First-principles data

| formula | space group | case | functional | remark | result | experiment |
|---|---|---|---|---|---|---|
| Cs4Au6S5 | #157 | +1.5% biaxial strain in the (0001) plane | DFT (PBEsol) | - | lattice constant a 10.42 Å; lattice constant c 5.224 Å; density 6.335 g/cm³; mean distance to the nearest neighbour 2.638 Å; shortest distance from Cs to its first shell of neighbours 3.528 Å; longest distance from Cs to its first shell of neighbours 4.508 Å | unstrained Cs4Au6S5 (P31m): a = 10.243, c = 5.29 Å (diffraction) |
| Ti2TaWAl8 | #44 | -0.75% uniaxial strain along [100] | DFT (PBEsol) | - | longest distance from Ta to its first shell of neighbours 3.078 Å; mean transverse strain 0.230 % | - |
| CsCl-type CoSi | Pm-3m | - | DFT (PBE) | - | lattice constant a 2.786 Å; density 6.684 g/cm³; mean distance to the nearest neighbour 2.413 Å | CoSi (cubic, P213): density 6.65 g/cm³ |
| B3AlP3As | #156 | - | DFT (PBEsol) | - | bulk modulus 125 GPa | - |
| Sc5AlN6 | P2/m | - | DFT (PBE) | doubtful: the gap is so narrow that the bands may be crossed or inverted | calculated smallest direct gap 0.109 eV | - |
| CsAgF2 | P4/mmm | - | DFT (PBE) | - | hole mass (harmonic mean over directions) 1.925 m_e | - |
| Ni3ZnMn4O12 | #148 | - | r2SCAN meta-GGA | - | largest spin moment on one atom 2.900 μB | - |
| HgCdSTe | #160 | - | MACE-MPA-0 (machine-learned potential) | - | volume 31.6 Å³/atom | - |
| Be2ZnCdO4 | #6 | -1.5% uniaxial strain along [100] | HSE06@PBE | - | calculated smallest direct gap 3.091 eV | - |
| AuInSn2 | P-3m1 | - | DFT (PBEsol) | - | energy of formation -0.11 eV/atom | - |
| Ga4P2AsSb | Pmm2 | - | DFT (PBE) | - | longest distance from P to its first shell of neighbours 2.433 Å | - |
| Ga2Al3P3As2 | #160 | - | PBEsol+D3 | - | calculated smallest direct gap 1.263 eV | - |
| CaZnSi2O6 clinopyroxene | - | +0.75% shear strain between [100] and [010] | PBE0@PBE | - | calculated band gap 7.11 eV | - |
| Ag5CuSn2 | #25 | - | PET-MAD-S 1.6 (machine-learned potential) | - | lowest optical phonon at the zone centre (negative if imaginary) 47.33 cm⁻¹ | - |
| SnZnTe2 | - | two-dimensional crystal | DFT (PBEsol) | - | lowest optical phonon at the zone centre (negative if imaginary) 25.57 cm⁻¹ | - |
| Li6Mg5Al | #156 | - | PET-MAD-S 1.6 (machine-learned potential) | - | energy of formation -0.06 eV/atom | - |